Simulation summary

We ran r²SCAN on ordered Mg0.25Cd0.75S (P-43m) and found that its K_0 is 60 GPa. We ran r²SCAN on La2MgCrO6 (P-1) and found that its atomic volume is 11.8 Å3/atom. When Ti(CO3)2 (Pa-3) is calculated with r2SCAN+rVV10, the D_calc is 2.66 g/cm³, the E_hull (compound itself excluded from the hull) is 38 meV/atom and the cohesion energy is 6.17 eV atom⁻¹. When MgIrIn (Pmmm) is calculated with r²SCAN, the magnetization M is 0.00 Bohr magnetons per atom. We ran HSE06 on Cs2HfW3O12 (R-3m) and found that its computed minimum direct band gap is 4.03 eV. We ran r²SCAN on BaZnGeSe4 (Ama2) and found that its K_0 is 29 GPa. We ran HSE06 on MgAgAs-type ScAuSn and found that its computed band gap is 0.31 eV. When Cu2O (Pn-3m) is calculated with r²SCAN, the atomic volume is 12.9 Å3/atom. In experiments on it, the volume is 12.96 Å³/atom (diffraction). We ran r²SCAN on the (001) face of scheelite HfGeO4 and found that its adsorption energy of intact H2 (r²SCAN) is -0.08 eV. We ran r²SCAN on a neutral O vacancy in NaErTi2O6 (Pmc21) (O-rich) and found that its energy of formation is 5.99 eV. We ran HSE06 on TlDyS2 (R-3m) (remark: 4f levels left out) and found that its computed minimum direct band gap is 3.20 eV and its computed E_g (with SOC) is 1.93 eV. We ran r²SCAN on BaSr7Mn4Ge8O4S24 (Cm) and found that its magnetization M is 0.00 Bohr magnetons per atom.